Computed values

Q: What does PBEsol give for MnAl$_2$B$_6$ (C2/m, No. 12) (remark: doubtful)?
A: The largest single-site spin moment (m$_{max}$) is 1.762 μB.

Q: What does PBE give for CuPt-ordered In$_{0.5}$Ga$_{0.5}$Sb (uniaxial [0001] strain of +2.4%)?
A: The mean transverse strain ε$_{trans}$ is -0.463 %.

Q: What does PBEsol give for Mo (Im-3m)?
A: The volume is 15 Å³/atom.
Measurements on it find a volume of 15.58 Å³/atom (diffraction).

Q: What does PBEsol give for C (Fd-3m) (+1.5% biaxial strain in the (001) plane)?
A: The lowest ω$_{opt}$(Γ) (< 0 if imaginary) is 1267 cm^-1, the average high-frequency dielectric constant is 5.913, the direction-averaged n(0) is 2.432 and the double refraction (n$_e$ − n$_o$) is -0.043.
As measured, unstrained C (diamond, Fd-3m) has an electronic permittivity of 5.66 and a refractive index of 2.42 (visible light). As measured, unstrained C (graphite, P63/mmc) has a size of the birefringence of 0.5 (single crystal).

Q: What does GLLB-SC give for Ba2ZrTiO6 (P4/mmm)?
A: The calculated energy gap is 3.9 eV.
When Ba2ZrTiO6 (alloy, Pm-3m) is measured, the band gap is 3.3 eV (diffuse reflectance).

Q: What does PBEsol give for D019 YAl$_3$ (P6$_3$/mmc, No. 194) (-2.4% (0001) biaxial strain)?
A: The lowest ω$_{opt}$(Γ) (< 0 if imaginary) is 135.6 cm^-1.

Task: estimate the MS2 result for TiGe2O6 (C2) (remark: doubtful).
Answer: hole effective mass (harmonic mean over directions) 3.889 m_0

Q: What does PBEsol give for Si$_2$CGe (P3m1, No. 156) (uniaxial [0001] strain of -2.4%)?
A: The electronic density of states near the Fermi level (within about 0.2 eV) is 0.241 states/eV per atom, the average band velocity magnitude at E$_F$ is 5.163 10⁵ m/s, the energy difference ΔE with respect to the unstrained lattice is 5.648 meV atom⁻¹ and the longitudinal stress in uniaxial tension (+) or compression (−) is -5.545 GPa.

Q: What does PBE give for SrGaGeH (P3m1, No. 156) (+2% (10$\bar{1}$0) biaxial strain)?
A: The calculated minimum direct band gap is 0.202 eV.

Task: estimate the rSCAN result for fluorite-type CoSi$_2$.
Answer: electronic density of states near the Fermi level (within about 0.2 eV) 0.323 states/eV per atom and average band velocity magnitude at E$_F$ 7.893 10⁵ m/s

Q: What does GW (G0W0@PBEsol) give for Na$_2$CaOF$_2$ (P4/mmm, No. 123)?
A: The calculated energy gap is 4.7 eV.

Q: What does MACE-MPA-0 (machine-learned potential) give for Ga$_3$Al$_2$N$_3$Bi$_2$ (R3m, No. 160)?
A: The volume is 18 Å³/atom.

Q: What does rev-vdW-DF2 give for alpha-PbO (P4/nmm, No. 129) (+2.25% (001) biaxial strain)?
A: The CBM effective mass is 0.31 m_0.

Task: estimate the PBE result for WNbMo$_2$ (Fm$\bar{3}$m, No. 225).
Answer: Voigt–Reuss–Hill shear modulus 110.6 GPa, E$_{Hill}$ 288.9 GPa, C$_{11}$ 444.3 GPa, C$_{12}$ 151.2 GPa, C$_{44}$ 91.46 GPa and VRH Poisson's ratio 0.306

Q: What does SevenNet-0 (machine-learned potential) give for PtZnSn2 (P-3m1)?
A: The volume is 22 Å³/atom.

Q: What does HSE06@PBE give for CsKBrI (P4mm, No. 99) (-2% (100) biaxial strain)?
A: The calculated minimum direct band gap is 5.008 eV.

Task: estimate the PBEsol result for AlRu (Pm-3m) (on the lattice of HfRu).
Answer: C$_{44}$ 57.67 GPa, VRH Poisson's ratio 0.189, longitudinal wave speed c$_L$ in a polycrystal 4.588 km s⁻¹, speed of sound (shear waves, polycrystal) 2.840 km s⁻¹ and Debye characteristic temperature from elastic data 366.0 K

Q: What does revPBE give for TiV$_3$O$_8$ (P2/m, No. 10)?
A: The electronic density of states near the Fermi level (within about 0.4 eV) is 0.432 states/eV per atom, the spin polarization around the Fermi energy is 93.54 % and the largest single-site spin moment (m$_{max}$) is 1.147 μB.

Task: estimate the GFN1-xTB (tight binding) result for In$_3$Ga$_2$AlN$_6$ (Cm, No. 8) (remark: without LO-TO splitting).
Answer: highest-frequency Γ mode without LO–TO splitting 480 cm^-1

Task: estimate the MACE-MPA-0+D3(BJ) (machine-learned potential) result for K$_3$Ca$_2$SbO$_6$ (Fddd, No. 70).
Answer: volume 15 Å³/atom

Task: estimate the SevenNet-l3i5 (machine-learned potential) result for Ce$_3$Sn (Pm$\bar{3}$m, No. 221).
Answer: heat of formation -0.4 eV/atom

Task: estimate the LDA result for trigonal Te (P3$_1$21, No. 152).
Answer: Voigt–Reuss–Hill shear modulus 25.11 GPa, E$_{Hill}$ 62.26 GPa, C$_{11}$ 59.66 GPa, C$_{12}$ 15.14 GPa, C$_{13}$ 35.78 GPa and C$_{33}$ 89.34 GPa
As measured, Te (P3121) has a shear modulus of 16.7 GPa (A8), a Young's modulus of 41.3 GPa (298 K, crystallographic direction not reported), a C11 of 32.57 GPa (single crystal), a C12 of 8.6 GPa (trigonal, adiabatic), a C13 of 25.7 GPa (trigonal, single crystal, 298 K) and a C33 of 72.2 GPa (single crystal, 295 K, sound velocity).

Task: estimate the PBEsol result for GaAl$_2$Sb$_3$ (Imm2, No. 44).
Answer: CBM effective mass 0.15 m_0

Q: What does PBE give for LaPdRuSn$_2$ (I$\bar{4}$m2, No. 119) (+1.6% strain along [001], no Poisson relaxation)?
A: The average nearest-neighbor distance is 2.816 Å, the distance from lanthanum to the closest atom in its first coordination shell is 3.485 Å and the largest La–ligand distance in the first coordination shell is 3.669 Å.

Task: estimate the PBEsol result for GaAlO$_3$ (Cm, No. 8) (-3% (001) biaxial strain).
Answer: volume 10 Å³/atom

Task: estimate the LDA result for PtCuAl (F-43m).
Answer: lowest ω$_{opt}$(Γ) (< 0 if imaginary) 181.3 cm^-1

Task: estimate the PBE result for Sn$_2$GeSi$_3$N$_8$ (Pm, No. 6) (-3% (010) biaxial strain) (remark: doubtful).
Answer: hole effective mass (harmonic mean over directions) 2.260 m_0 and energy difference ΔE with respect to the unstrained lattice 24.21 meV atom⁻¹

Task: estimate the CHGNet 0.3.0 (machine-learned potential) result for Ta3NbO10 (Amm2).
Answer: volume 18 Å³/atom

Q: What does PBE give for LiMnO$_2$ (P2/c, No. 13) (under +4.5% shear between [001] and [010])?
A: The largest single-site spin moment (m$_{max}$) is 3.442 μB, the energy difference ΔE with respect to the unstrained lattice is 3.491 meV atom⁻¹ and the σ$_{shear}$ is 2.634 GPa.
Experimentally, unstrained LiMnO2 (Pmmn) has an ordered moment of 3.69 μB (for Mn, 11 K, neutron powder diffraction).

Task: estimate the HSE06 result for Cu2GaScO4 (P-3m1).
Answer: calculated minimum direct band gap 3.657 eV

Q: What does MACE-MPA-0+D3(BJ) (machine-learned potential) give for AgH$_4$SbO$_4$ (P2/m, No. 10)?
A: The lowest ω$_{opt}$(Γ) (< 0 if imaginary) is -162.7 cm^-1.

Task: estimate the revPBE result for CoMn (R$\bar{3}$m, No. 166) (under +2.4% shear between [11$\bar{2}$0] and [0001]).
Answer: magnetic moment per atom 0.5 μB/atom